Simulation summary

G-phase MnAl12, (001) biaxial strain, ε∥ = +1.5%, ε⊥ = 0 by vdW-DF -> density of states within about 0.4 eV of the Fermi level 0.307 states/eV per atom
Bi2SbS2 (C2/m) by HSE06 -> volume 29 Å³ per atom
Nb-Mo-Cu-Al compound NbMoCu2Al4 (C2) by r2SCAN+SOC -> volume 15 Å³ per atom
As2 Be1 Si1 (Amm2) by HSE06 -> computed smallest direct gap 0.714 eV, hole mass (harmonic mean over directions) 0.306 m_e
Mg-Ir-Ga compound Mg2Ir3Ga (R-3m) by LDA -> density of states within about 0.2 eV of the Fermi level 0.925 states/eV per atom
C5H12Cl2N2Pd (P2_12_12_1), P = 1.5 GPa by B3LYP -> computed smallest direct gap 4.111 eV
MnTe (manganese telluride) (I-4m2) by PBEsol -> volume 29 Å³ per atom [expt.: MnTe (P63/mmc): volume = 25.20 Å³/atom (diffraction)]
Na4 O5 Te1 (I4), (110) biaxial strain, ε∥ = +1%, ε⊥ = 0 by TPSSh -> computed smallest direct gap 3.187 eV
Y2CBrCl (Cm), R3m order by LDA -> computed band gap 0.8 eV
TaSnSe4 (P-3m1) by rev-vdW-DF2 -> density of states within about 0.2 eV of the Fermi level 0.376 states/eV per atom
La3RhS2 (lanthanum rhodium sulfide) (I4/mmm) by r2SCAN+SOC -> formation energy -1.9 eV per atom
V-Ru-Fe compound V5Ru2Fe (I4/mmm) by SCAN (remark: doubtful: it includes the strain energy of another functional's geometry) -> formation energy -0.3 eV per atom
Ti-Ni compound TiNi3 (Pmmn) by r2SCAN -> reflectance at 589 nm 58.11 %, refractive index at 589 nm 4.297, extinction coefficient at 589 nm 3.603, refractive index at 193 nm 0.817, extinction coefficient at 193 nm 1.995
AuPd2InSn4 (P-3m1) by r2SCAN -> volume 23 Å³ per atom
ZnAl2SnN4 (zinc aluminum tin nitride) (Cm) by PBEsol -> formation energy -0.7 eV per atom
Nb-Co-Ir-Ni compound Nb2CoIrNi8 (P-4m2) by OFR2 -> density of states within about 0.4 eV of the Fermi level 0.925 states/eV per atom, spin polarisation near the Fermi level -21.07 %, largest spin moment on one atom 1.666 μB
ZnS (zinc sulfide) (P3m1), biaxially strained by -2.4% in the (11-20) plane by Stillinger-Weber (force field) -> energy relative to the unstrained cell 8.265 meV/atom, mean in-plane stress, positive in tension -3.109 GPa
Fe-Ag-Cu-Sn compound FeAg2Cu3Sn6 (P3m1) by LDA -> net magnetic moment 0.2 μB per atom
CdBr2 (cadmium bromide), nanosheet, constrained to the CdCl2 lattice by r2SCAN -> electron affinity 3.4 eV
MoSe2 (molybdenum selenide) (P2_1/m) by HSE06+D3(BJ) -> density of states within about 0.2 eV of the Fermi level 0.073 states/eV per atom
Ag2InGaSe4 (silver indium gallium selenide) (P-3m1) by HSE06 -> volume 26 Å³ per atom
Mg-Zr-Ru-Rh compound MgZrRuRh (P-42m) by PBEsol -> bulk modulus 163 GPa
ordered InSb0.5As0.5 (P-4m2), uniaxial strain ε = -0.5% along [110] by LDA -> energy relative to the unstrained cell 0.061 meV/atom, uniaxial stress, positive in tension -0.164 GPa
Ga1 Mg2 Si1 Sr2 (P2_1/m) by PET-OMAD-S (machine-learned potential) -> volume 26 Å³ per atom
InAlWS6 (indium aluminum tungsten sulfide) (P-31c) by r2SCAN+rVV10 -> density of states within about 0.4 eV of the Fermi level 0.241 states/eV per atom
CoRh3Bi4S4 (cobalt rhodium bismuth sulfide) (R3) by evGW@r2SCAN -> computed smallest direct gap 1.291 eV
Cd2SeS (Pmc21) by PBEsol -> onset of strong absorption (10 per μm) 2.628 eV, reflectance at 589 nm 22.66 %, refractive index at 589 nm 2.770, extinction coefficient at 589 nm 0.339, refractive index at 193 nm 2.229, extinction coefficient at 193 nm 2.005 [expt.: Cd2SeS (alloy, P63mc): refractive index = 2.35 (film, transmission)]
ScBiTe (scandium bismuth telluride) (P4/nmm) by HSE06 -> computed band gap 0.0 eV
Cu2InGaS4 (I-42m) by HSE06 -> computed band gap 1.5 eV
Mn-Fe-Pt-Ni compound MnFe3PtNi (Pmm2) by PBEsol (remark: doubtful) -> net magnetic moment 0.9 μB per atom
Ge3 Ni2 Pt1 Si3 (Amm2), P = 4 GPa by r2SCAN -> lattice constant a 3.767 Å, lattice constant b 10.49 Å, lattice constant c 6.561 Å, density 7.871 g/cm³, mean distance to the nearest neighbour 2.415 Å, shortest distance from Ni to its first shell of neighbours 2.379 Å
CuBiTe (copper bismuth telluride) (C2/c) by PBEsol -> density of states within about 0.4 eV of the Fermi level 0.400 states/eV per atom, shear modulus (Hill average) 19.87 GPa, Young's modulus (Hill average) 51.84 GPa, Poisson's ratio (Hill average) 0.305, longitudinal speed of sound in a polycrystal 2.788 km/s, transverse speed of sound in a polycrystal 1.478 km/s